Benchmark for BN (F-43m)

Bulk modulus
- calculated, PBE: 372 GPa
- calculated, PBE0: 404 GPa
- calculated, PET-OMAD-S (machine-learned potential): 363.6 GPa
- calculated, LDA: 401 GPa
- calculated, HSE06: 404 GPa
- calculated, optB88-vdW: 372 GPa
- calculated, r²SCAN: 392 GPa
- calculated, PET-OMat, Reuss's bound at 300 K, on a structure that the potential relaxed and DFT didn't: 356 GPa
- calculated, PET-OMAD, Reuss's bound at 300 K, on a structure that the potential relaxed and DFT didn't: 351 GPa
- calculated, r²SCAN+rVV10: 395 GPa
- calculated, PBEsol: 386 GPa
- calculated, AFQMC on the volume (with the RPA's size correction and r²SCAN's curve): 387 GPa
- calculated, PET-MAD-S 1.6 (machine-learned potential): 363 GPa
- calculated, revTPSS: 379 GPa
- experiment: 369 GPa (cubic)

Static dielectric constant
- calculated, r²SCAN+D3: 6.89
- calculated, r²SCAN: 6.93
- calculated, BLYP: 7
- calculated, PBE+D4: 6.875
- calculated, PBEsol: 6.893
- calculated, r²SCANh: 6.82
- calculated, r²SCAN+rVV10: 6.91
- calculated, HSE06: 6.66
- calculated, r²SCAN0: 6.68
- calculated, HSE06+D3: 6.59
- calculated, PBE0: 6.65
- calculated, r²SCAN+D4: 6.9
- calculated, LDA: 6.728
- calculated, PBE: 6.955
- experiment: 7.1 (zincblende)
- experiment: 6.8 (zincblende, 300 K)
- experiment: 7 (cubic)

Band gap
- calculated, mBJ: 5.80 eV
- calculated, LDA: 4.39 eV
- calculated, GW (G0W0@r²SCAN): 6.60 eV
- calculated, PBE0: 6.61 eV
- calculated, non-SCC DFTB+LJ (tight binding): 9.49 eV
- calculated, r²SCANh: 5.76 eV
- calculated, QSGW with the vertex: 6.95 eV
- calculated, TPSS: 4.45 eV
- calculated, MGGAC: 5.44 eV
- calculated, GW (G0W0@PBE): 6.05 eV
- calculated, GW (G0W0@LDA): 6.24 eV
- calculated, non-SCC DFTB (tight binding): 8.97 eV
- calculated, optB88-vdW: 4.69 eV
- calculated, PBEsol: 4.29 eV
- experiment: 6.4 eV (zincblende, 300 K, indirect)
- experiment: 6.5 eV (cubic)
- experiment: 6.17 eV (zincblende)

Highest zone-center phonon (calculated without LO-TO splitting)
- calculated, MACE-MPA-0 (machine-learned potential): 965.8 cm⁻¹
- calculated, PBEsol+D3: 1087 cm⁻¹
- calculated, PBE0: 1082 cm⁻¹
- calculated, r²SCANh: 1061 cm⁻¹
- calculated, PBE+D3(BJ): 1047 cm⁻¹
- calculated, PET-OMAD-S (machine-learned potential): 1026 cm⁻¹
- calculated, LDA: 1068 cm⁻¹
- calculated, PBE: 1026 cm⁻¹
- calculated, non-SCC DFTB (tight binding): 870.6 cm⁻¹
- calculated, optB88-vdW: 1023 cm⁻¹
- calculated, revPBE: 1015 cm⁻¹
- calculated, GFN1-xTB (tight binding): 1007 cm⁻¹
- calculated, HSE06: 1082 cm⁻¹
- calculated, rVV10: 1001 cm⁻¹
- experiment: 1056 cm⁻¹ (zinc blende (cubic), Raman scattering)
- experiment: 1055 cm⁻¹ (zinc blende, UV Raman)
- experiment: 1054 cm⁻¹

Electron mobility at 300 K
- calculated, PBEsol on HSE06 bands + SOC: 1145 cm²/(V s)
- experiment: 200 cm²/(V s) (zincblende, n-type, highest achieved, donor density 6e16 cm-3)
- experiment: 825 cm²/(V s) (295 K, Hall mobility, Hall effect)

Formation energy
- calculated, PET-MAD-S 1.6 (machine-learned potential): -1.364 eV/atom
- calculated, PBE: -1.204 eV/atom
- calculated, LDA: -1.572 eV/atom
- calculated, BEEF-vdW: -1.122 eV/atom
- calculated, rev-vdW-DF2: -1.356 eV/atom
- calculated, r²SCAN-L: -1.228 eV/atom
- calculated, SevenNet-l3i5 (machine-learned potential): -1.245 eV/atom
- calculated, optB86b-vdW: -1.357 eV/atom
- calculated, PBE0: -1.29 eV/atom
- calculated, PBEsol: -1.389 eV/atom
- calculated, r²SCAN: -1.32 eV/atom
- calculated, HSEsol: -1.421 eV/atom
- calculated, MACE-MPA-0 (machine-learned potential): -1.273 eV/atom
- calculated, r²SCAN+rVV10: -1.387 eV/atom
- experiment: -266.8 kJ/mol, or -1.383 eV/atom (formation enthalpy, cubic (c-BN), 298 K, fluorine combustion calorimetry)
- experiment: -266.1 kJ/mol, or -1.379 eV/atom (formation enthalpy, cubic (c-BN), 298 K)